Simulation summary

LuScTa2O8 [P2], +1.6% biaxial strain in the (001) plane by hybrid DFT (HSE06) -> calculated band gap 5.7 eV
In₃Ga₄AlN₈ [Pm] by PBE+D3 (remark: doubtful: it includes the strain energy of another functional's geometry) -> E_form -0.4 eV per atom
Al₆C₃As₂ [R3̄m] by MACE-MPA-0 (machine-learned potential) -> mean atomic volume 15 A^3/atom
WRuIr2O8 [Cmmm], +0.5% biaxial strain in the (010) plane by DFT (r2SCAN) -> D(E) averaged from about 0.4 eV below to about 0.4 eV above EF 0.359 states/eV per atom
ideal β-cristobalite GeO₂ [Fd3̄m], -1% biaxial strain in the (110) plane by PET-OMat-S (machine-learned potential) -> mean atomic volume 21 A^3/atom; vs lab value: unstrained GeO2 (P42/mnm): volume = 9.20 Å³/atom (diffraction)
B2 WMo by AM05 -> D(E) averaged from about 0.2 eV below to about 0.2 eV above EF 0.531 states/eV per atom
MgTe [F4̄3m] by DFT (PBEsol) -> E_form -0.8 eV per atom; vs lab value: MgTe (phase not stated): formation enthalpy = -209.3 kJ/mol, or -1.085 eV/atom (298.15 K)
BiSb₅Se₃Te₆, sheet, +0.75% uniaxial strain along a shortest lattice vector by DFT (PBEsol) -> in-plane lateral strain -0.174 %
WMoN2 [P3m1], P3m1 order with 6% unlike pairs by PET-OMAD-S (machine-learned potential) -> Hill shear modulus 188.8 GPa, Hill-averaged Young's modulus 481.7 GPa, C11 562.4 GPa, C12 233.0 GPa, C13 243.0 GPa, C33 671.7 GPa
KSrHfBiO₆ [F4̄3m] by DFT (LDA) -> calculated band gap 1.5 eV
4H-Cu by EAM (force field) (remark: without LO-TO splitting) -> highest phonon wavenumber at q = 0 (without LO–TO splitting) 269 cm^-1
Ga2SeS, sheet by PET-OMAD-S (machine-learned potential) (remark: without LO-TO splitting) -> highest phonon wavenumber at q = 0 (without LO–TO splitting) 332 cm^-1
Er₃Ni₂GeP [Pbcm] by DFT (PBE) -> E_form -0.9 eV per atom
CdBr₂, sheet, -0.75% biaxial strain in its plane by hybrid DFT (HSE06) -> calculated band gap 4.2 eV
Ta₂VMoP₄ [Pm], +1% uniaxial strain along [010] by PET-OMAD-S (machine-learned potential) -> ΔE vs. the undeformed cell 0.876 meV per atom, σ (uniaxial, tension positive) 1.852 GPa
SnSSe [P3m1] by PBEsol+D3 -> hole eff. mass (directional harmonic avg.) 0.578 mₑ
SnLa₂TiO₆ [R3̄] by r2SCAN+rVV10 (remark: doubtful: it includes the strain energy of another functional's geometry) -> E_form -3.1 eV per atom
VCl₃, sheet, +2.4% biaxial strain in its plane by BLYP -> calculated band gap 0.0 eV
NbWS₄ [Cm], +0.8% uniaxial strain along [001] by vdW-DF-C09 -> D(E) averaged from about 0.2 eV below to about 0.2 eV above EF 0.456 states/eV per atom
CoNiAl₂ [Pmm2], -0.5% uniaxial strain along [001] by PET-MAD-S 1.6 (machine-learned potential) -> ΔE vs. the undeformed cell 0.145 meV per atom, σ (uniaxial, tension positive) -0.812 GPa
In2Al4AsPSb4 [P3m1], +3.38% shear strain between [1-100] and [11-20] by SevenNet-0 (machine-learned potential) -> ΔE vs. the undeformed cell 1.840 meV per atom, shear stress component 0.593 GPa
GaAlNP [P3m1], -2% biaxial strain in the (0001) plane by DFT (PBE) -> ΔE vs. the undeformed cell 8.658 meV per atom, mean in-plane stress σ∥ (positive = tensile) -4.328 GPa
MnO [R3̄m], -1.5% biaxial strain in the (0001) plane, other dimensions held by DFT (PBEsol) -> effective mass of electrons 1.00 mₑ
In5ScN6 [R3] by GFN1-xTB (tight binding) -> bulk modulus B0 79 GPa
Ba2YNbO6 [Fm-3m] by PBE0 -> calculated band gap 5.2 eV; vs lab value: band gap = 3.8 eV (powder, diffuse reflectance)
Fe₂CoPd [P4/mmm] by WC -> calculated band gap 0.0 eV
TiTaGe₂ [Pmm2], +3.6% biaxial strain in the (001) plane by DFT (PBEsol) -> mean atomic volume 17 A^3/atom
ZrSnS₄ [P3̄m1], on the lattice of TiSnS4 by hybrid DFT (HSE06) -> calculated band gap 1.3 eV
Al2AsSb [R3m], +2.4% biaxial strain in the (10-10) plane, other dimensions held by DFT (LDA) -> calculated direct gap Eg,dir 0.306 eV
wurtzite InP, +3% uniaxial strain along [0001] by PBE0 -> calculated direct gap Eg,dir 1.698 eV; vs lab value: InP (P63mc): band gap = 1.42 eV (nanostructure, 300 K, photoluminescence)
Eu₃GaO [Pm3̄m] by SevenNet-0 (machine-learned potential) -> polycrystalline longitudinal elastic wave velocity vl 3.597 km s⁻¹, polycrystalline transverse sound velocity 1.904 km s⁻¹, Debye characteristic temperature from elastic data 218.3 K
GeSi₅ [I4̄m2], at 1 GPa by Tersoff (force field) -> lowest optical-branch frequency at the BZ center (negative for an imaginary mode) 166.9 cm^-1